Computed values

Formula & Space group & Case & measured & Functional & Remark & Result \\
\hline
Sn3Ge & I-42d & - & - & PBE & - & volume 27 Å^3/atom \\
NbPdSi & Pnma & (001) surface, 7.4 Å film & - & PBEsol & - & mean NN distance 2.504 Å; slab thickness between the outermost nuclei 5.841 Å; minimum interatomic distance 2.417 Å \\
Mg2S3SeZn2 & No. 156 & - & - & PBEsol & - & volume 22 Å^3/atom \\
Ag3In intermetallic & No. 164 & (10-10) face, thickness t = 7.8 Å & - & r2SCAN & - & N(E) within ~0.2 eV of EF 0.319 states/eV per atom \\
CN4Si2(100) surface & No. 41 & thickness t = 8.3 Å & - & LDA & - & electron affinity (EA) 3.3 eV \\
aluminum gallium chloride AlGaCl6 & - & Pb substitutional on Ga (Pb_Ga) in a sheet, 1 out of 4 & - & PBEsol & - & electron affinity (EA) 6.6 eV \\
PdNiGeSi & Pmn21 & As substituting for Si, 1 in 8 & - & r2SCAN & - & N(E) within ~0.4 eV of EF 0.310 states/eV per atom \\
GeO8Sn2Ti & No. 160 & - & - & PBEsol & doubtful: the cell and its end members may not have kept one structure & mixing energy relative to GeTi3O8 and GeSn3O8 in the R3m structure -16.80 meV per atom \\
dimanganese antimonide(100) surface & No. 129 & thickness t = 9.7 Å & - & RPBE & not the ground state; doubtful: it includes the strain energy of another functional's geometry & surface energy 1.3 J/m2 \\
strontium cadmium tin hydride SrCdSnH2 & No. 156 & (11-20) face, thickness t = 11.9 Å & - & r2SCAN & - & surface energy 0.6 J/m2 \\
BiSbSeTe2 & No. 160 & Pb substitutional on Sb (Pb_Sb), 1 out of 7 & - & r2SCAN+rVV10 & doubtful: it includes the strain energy of another functional's geometry & ΔE_sub -0.3 eV \\
Co6Pd intermetallic & No. 12 & - & - & MEAM (force field) & - & frequency of the lowest Γ-point optical mode (negative values denote imaginary frequencies) 144.8 cm⁻¹ \\
magnesium cadmium zinc oxide MgCdZnO3 & No. 164 & neutral Cd antisite on the Mg site (Cd_Mg), 48-atom host supercell & - & HSE06@PBE & - & calculated largest Eg near the Fermi energy 1.831 eV; calculated HOMO-LUMO energy gap ΔEHL 1.831 eV \\
elemental antimony & - & (10-11)-oriented film, around 11 angstroms thick, outermost antimony swapped out for bismuth & - & PBE & doubtful: a label or description may not fit the structure that was computed & N(E) within ~0.2 eV of EF 0.121 states/eV per atom \\
Li2PtGa intermetallic & No. 216 & (110) face, thickness t = 8.5 Å & - & PBE & - & E_vac − EF 3.8 eV \\
brookite (titanium(IV) oxide) & - & (010) face, thickness t = 4.6 Å & TiO2 (phase not stated): electron affinity 3.9 eV & r2SCAN & - & electron affinity (EA) 4.6 eV \\
magnesium lanthanum titanium oxide MgLa2TiO6 & No. 148 & (11-20) face, thickness t = 11.1 Å & - & PBEsol & - & mean NN distance 2.017 Å; slab thickness between the outermost nuclei 10.21 Å; minimum interatomic distance 1.819 Å \\
calcium zinc phosphide CaZn2P2 & No. 164 & (11-20) face, thickness t = 8.0 Å & - & HSE06 & - & calculated electronic band gap 2.0 eV \\
chromium(III) nitride(11-20) surface & No. 187 & thickness t = 6.7 Å & - & PBE & - & N(E) within ~0.2 eV of EF 0.975 states/eV per atom \\
Hf3S5Se & P3m1 & neutral Se vacancy, 36-atom cell & undoped Hf3S5Se (alloy, P-3m1): band gap 1.73 eV (300 K, optical absorption edge) & HSE06 & doubtful & calculated largest Eg near the Fermi energy 1.353 eV; total spin magnetic moment of the cell 0.000 μ_B; maximum site-projected spin moment 0.062 μ_B \\
caesium magnesium chloride & No. 194 & - & band gap 8.5 eV & PBEsol & - & calculated electronic band gap 5.2 eV \\
trihafnium tetranitride & No. 227 & neutral interstitial H atom (H_i), N-rich limit, 28-atom supercell & - & LDA & doubtful: it includes the strain energy of another functional's geometry & formation enthalpy 0.5 eV \\
rutile tin(IV) oxide(110) surface & - & thickness t = 16.8 Å & - & PBEsol & - & surface energy 1.2 J/m2 \\
magnesium zinc oxide MgZnO2 & No. 65 & (100) face, thickness t = 15.7 Å & - & PBE & - & mean NN distance 1.943 Å; slab thickness between the outermost nuclei 14.73 Å; minimum interatomic distance 1.911 Å \\
cesium dichloroiodate & No. 166 & - & - & r2SCAN & - & calculated electronic band gap 2.6 eV \\
CMoNTi3(010) surface & No. 44 & thickness t = 8.4 Å & - & PBE+rVV10L & - & N(E) within ~0.2 eV of EF 0.843 states/eV per atom \\
magnesium titanium tin oxide Mg2TiSnO6 & No. 146 & - & - & MACE-MPA-0+D3(BJ) (machine-learned potential) & - & stiffness matrix element C44 72.47 GPa; highest Γ-point phonon frequency of the simulation cell 675.7 cm⁻¹ \\
scrutinyite (plumbic oxide) & - & - & - & LDA & - & calculated HOMO-LUMO energy gap ΔEHL 0.000 eV \\
iron cobalt telluride FeCoTe2 & No. 44 & (100) face, thickness t = 5.9 Å & - & RPBE & doubtful & E_vac − EF 4.2 eV \\
beta-iron tetraphosphide(001) surface & - & thickness t = 19.2 Å & - & PBEsol & doubtful & E_vac − EF 5.1 eV \\
Pt2Ni intermetallic & No. 164 & (0001) face, thickness t = 12.9 Å & - & PBEsol & - & N(E) within ~0.2 eV of EF 1.502 states/eV per atom; spin polarization P close to the Fermi level -60.04 %; maximum site-projected spin moment 0.959 μ_B \\
tungsten molybdenum silicide WMoSi4 & No. 74 & (110) face, thickness t = 5.9 Å & - & PBEsol & - & E_vac − EF 4.9 eV \\